How well do first-principles methods describe α-IrSn4?

### Lattice constant c
| source | value | notes |
|---|---|---|
| r2SCAN meta-GGA | 8.612 Å | calculated |
| expt. | 8.575 Å | single crystal, single-crystal X-ray diffraction |
| expt. | 8.577 Å | single crystal, 300 K, X-ray diffraction |

### Debye temperature
| source | value | notes |
|---|---|---|
| DFT (PBEsol) | 248.3 K | calculated |
| PET-OMat-S (machine-learned potential) | 213.5 K | calculated |
| r2SCAN meta-GGA | 261.5 K | calculated |
| expt. | 255 K | single crystal, calorimetric, low-temperature specific heat |

### Lattice constant a
| source | value | notes |
|---|---|---|
| r2SCAN meta-GGA | 6.852 Å | calculated |
| expt. | 6.791 Å | single crystal, single-crystal X-ray diffraction |
| expt. | 6.802 Å | single crystal, 300 K, X-ray diffraction |